Within GW (G₀W₀@PBE), ordered CuIn$_{0.5}$Al$_{0.5}$O$_{2}$ in P$\bar{3}$m1, no. 164 is found to have a computed direct band gap of 2.650 eV. Within optB88-vdW, zinc-blende cadmium monosulfide is found to have a cell volume per atom of 26.1 A^3/atom. Experimentally, CdS (F-43m) has a volume of 24.81 Å³/atom (diffraction). CsTlI₃ (cesium thallium iodide) in Pm3̄m was studied in SevenNet-0 (machine-learned potential), where its cell volume per atom equals 49.4 A^3/atom. Within MACE-MPA-0 (machine-learned potential), Cd$_{2}$TiGeO$_{6}$ in R3, no. 146 is found to have a cell volume per atom of 12.1 A^3/atom. Within r2SCAN+D3(BJ), BiSbCl$_{3}$I$_{3}$ in P3, no. 143 (remark: doubtful: it includes the strain energy of another functional's geometry) is found to have a ΔE$_{f}$ of -0.89 eV/atom. CdI2-type platinum(IV) selenide was studied in PBE+rVV10L, where its density of states within about 0.2 eV of the Fermi energy equals 0.234 states/eV per atom. Within r2SCAN+rVV10, AsGaSe2Te in R3m (remark: doubtful: it includes the strain energy of another functional's geometry) is found to have a ΔE$_{f}$ of -0.18 eV/atom. Bi2RuFeO6 in R3 (-1% biaxial strain in the (11-20) plane) was studied in PBEsol, where its cell volume per atom equals 12.0 A^3/atom. Within PBE, cobalt monoselenide (CoSe) in P6$_{3}$/mmc, no. 194 (3 GPa) is found to have a cell volume per atom of 14.4 A^3/atom. In experiments on CoSe (P63/mmc) at ambient pressure, the volume is 15.12 Å³/atom (diffraction). MgI2 in R-3m (-0.8% biaxial strain in the (0001) plane) was studied in PBE+D3(BJ), where its a-axis length equals 4.091 Å, its c-axis length equals 20.64 Å, its density equals 4.632 g/cm^3, its average nearest-neighbor distance equals 2.903 Å, its shortest I–neighbor distance in the first coordination shell equals 2.903 Å and its first-shell I bond distance (max.) equals 2.903 Å. As measured, unstrained MgI2 (hexagonal, P-3m1) has a density of 4.43 g/cm³. Within PET-OMAD-S (machine-learned potential), Pb$_{2}$CGe in P3m1, no. 156 is found to have a min. optical phonon freq. at Γ (imag. as negative) of 38.21 1/cm. Within WC, PdFe in R-3m is found to have a density of states within about 0.2 eV of the Fermi energy of 0.820 states/eV per atom, an average Fermi velocity of 4.012 10⁵ m/s, a spin polarisation in the vicinity of the Fermi level of -66.16 % and a max. atomic spin moment m$_{s}$ of 2.861 μ_B. When PdFe (CuAuI type, P4/mmm) is measured, the ordered moment is 2.85 μB (for Fe). GaS in R3m (+3.6% uniaxial strain along [0001], other dimensions held) was studied in PBE+D3(BJ), where its computed direct band gap equals 1.834 eV. Measurements on unstrained GaS (P63/mmc) find a smallest direct gap of 2.92 eV (modulated reflectance at room temperature). Within LDA, Pb2TiHfO6 in Pmm2 (-2% biaxial strain in the (001) plane) (remark: doubtful) is found to have an effective mass of electrons of 0.97 m0. Within PBEsol, wurtzite cadmium(II) selenide in P6$_{3}$mc, no. 186 is found to have a bulk modulus K of 52 GPa. In experiments on it, the bulk modulus is 53 GPa. Within LDA, CoCu intermetallic in Cmmm, no. 65 (5 GPa) is found to have a density of states within about 0.2 eV of the Fermi energy of 0.975 states/eV per atom, an average Fermi velocity of 3.353 10⁵ m/s, a spin polarisation in the vicinity of the Fermi level of -67.42 % and a max. atomic spin moment m$_{s}$ of 1.610 μ_B. Within r2SCAN+rVV10, the tantalum platinum telluride TaPt$_{2}$Te$_{6}$ in C2/m, no. 12 is found to have a density of states within about 0.2 eV of the Fermi energy of 0.449 states/eV per atom. Rb4MoS4 in P-43m was studied in PET-OMat-S (machine-learned potential), where its bulk modulus K equals 13 GPa. PtCu intermetallic in Pm$\bar{3}$m, no. 221 was studied in r2SCAN (remark: doubtful: it includes the strain energy of another functional's geometry), where its ΔE$_{f}$ equals -0.12 eV/atom. A 2D sheet of ordered Ta$_{0.5}$Nb$_{0.5}$Te$_{2}$ was studied in PBEsol, where its average nearest-neighbor distance equals 2.771 Å, its separation of the outermost nuclei along the surface normal equals 3.751 Å, its a-axis length equals 3.612 Å, its lattice parameter b equals 6.308 Å and its average of the 3 shortest interatomic distances from the Te site equals 2.782 Å. ordered W$_{0.25}$Mo$_{0.75}$Te$_{2}$ in P$\bar{6}$m2, no. 187 ((0001) plane strained biaxially by +2.4%) was studied in rev-vdW-DF2, where its elastic strain energy equals 12.89 meV/atom and its average of the two in-plane principal stresses (tension taken as positive) equals 3.350 GPa. ordered SnS$_{1.5}$Te$_{0.5}$ in P3m1, no. 156 was studied in PBEsol, where its density of states within about 0.2 eV of the Fermi energy equals 0.250 states/eV per atom. A 2D sheet of germanium(II) sulfide (GeS) (cell parameters taken from GeSe) was studied in LDA, where its computed direct band gap equals 1.537 eV. BaSnO$_{2}$S in P4/mmm, no. 123 (10 GPa) was studied in PBE, where its cell volume per atom equals 16.8 A^3/atom. Within PET-OMAD-S (machine-learned potential), ordered Hf$_{0.5}$Zr$_{0.5}$Si in P2$_{1}$/c, no. 14 is found to have a bulk modulus K of 140 GPa. SnSi6C7 in R3m (+3% uniaxial strain along [1-100], other dimensions held) was studied in PBEsol, where its average nearest-neighbor distance equals 1.905 Å, its shortest C–neighbor distance in the first coordination shell equals 1.851 Å and its first-shell C bond distance (max.) equals 2.059 Å. ordered Mg$_{0.25}$Zn$_{0.75}$O in Amm2, no. 38 ((010) plane strained biaxially by -2.4%) was studied in PBE+D3(BJ), where its effective mass of electrons equals 0.23 m0. Within GFN1-xTB (tight binding), 4H-carborundum ((0001) plane strained biaxially by -3.6%) is found to have a computed energy gap of 2.16 eV. As measured, unstrained SiC (4H polytype, P63mc) has a band gap of 3.26 eV. MgPd intermetallic in Pm$\bar{3}$m, no. 221 (cell parameters taken from MgAg) was studied in PBEsol, where its density of states within about 0.2 eV of the Fermi energy equals 0.482 states/eV per atom. Ge2Si3 in R-3m (+1.5% biaxial strain in the (11-20) plane) was studied in LDA, where its elastic strain energy equals 5.633 meV/atom and its average of the two in-plane principal stresses (tension taken as positive) equals 2.891 GPa. Within PBEsol, NiAg intermetallic in P6$_{3}$/mmc, no. 194 (remark: doubtful) is found to have a magnetic moment per atom of 0.10 μB per atom. the potassium aluminum niobium oxide KAlNb$_{2}$O$_{6}$ in I$\bar{4}$2m, no. 121 was studied in SevenNet-0 (machine-learned potential), where its ΔE$_{f}$ equals -2.22 eV/atom.